Computed values

- Al2B2PN3 (No. 187): rVV10 volumetric mass density 2.450 g/cc, average nearest-neighbor distance 1.832 angstrom, lattice constant a 3.454 angstrom, unit cell dimension c 9.750 angstrom, mean separation ⟨d⟩ between nitrogen and its 3 closest neighbors 1.901 angstrom, mean separation ⟨d⟩ between phosphorus and its 3 closest neighbors 1.994 angstrom
- CoFe (Cmmm), (100) surface, 5.6 Å film: DFT (PBEsol) magnetic moment 2.2 μ_B/atom
- CSi3 (No. 12): DFT (r2SCAN) mean separation ⟨d⟩ between carbon and its 4 closest neighbors 1.921 angstrom
- GaInN2 (No. 166), (11-20)-oriented surface, 9.4 Å thick layer: DFT (PBE) electron work function 4.6 eV
- MoHfC (No. 156), (11-20)-oriented surface, 6.3 Å thick layer: RPBE (remark: doubtful: it includes the strain energy of another functional's geometry) surface energy γ 2.5 J/m²
- cubic BAs (No. 216), neutral antisite B on the As sublattice, 32-atom supercell: PBE+D3(BJ) calculated highest occupied to lowest unoccupied eigenvalue gap 0.000 eV
- TiCo, (110) surface slab, around 8 Å in thickness: DFT (PBEsol) electron work function 4.2 eV
- WN (P63mc), (10-10) surface, 7.5 Å film: DFT (PBE) electron work function 4.1 eV [experiment: WN (phase not stated): work function 5 eV]
- ZrBaO3 (No. 140): SevenNet-l3i5+D3(BJ) (machine-learned potential) B_0 147 GPa
- h-ScN, O atom occupying a N lattice site, sublattice concentration 1/16: DFT (r2SCAN) lattice constant a 3.708 angstrom, unit cell dimension c 4.485 angstrom, average distance from the dopant site to its 5 nearest neighbors 2.217 angstrom, relative change in mean atomic volume -0.311 %
- Ge3SiC (No. 8): DFT (LDA) mean separation ⟨d⟩ between silicon and its 4 closest neighbors 2.248 angstrom, mean separation ⟨d⟩ between carbon and its 4 closest neighbors 2.025 angstrom
- 3R-NbS2, 2D slab, 4-layer slab: DFT (PBEsol) electron work function 6.3 eV
- chalcopyrite BeSiAs2 (No. 122), Se atom occupying an As lattice site, sublattice concentration 1/16: DFT (PBEsol) (remark: doubtful) net spin magnetisation per cell 0.208 Bohr magnetons, maximum spin magnetic moment on a single atom 0.012 Bohr magnetons
- hcp Os, Co on a lattice site, sublattice concentration 1/36: DFT (r2SCAN) DOS near E_F (about ±0.4 eV) 0.589 states/eV per atom
- InKTe2 (No. 140): DFT (r2SCAN) mean atomic volume 35 Å³ per atom [experiment: volume 33.53 Å³/atom (diffraction)]
- orthorhombic tridymite (SiO2) (No. 20): HSE06@PBE calculated band gap E_g 7.3 eV [experiment: SiO2 (phase not stated): band gap 9.0 eV (indirect)]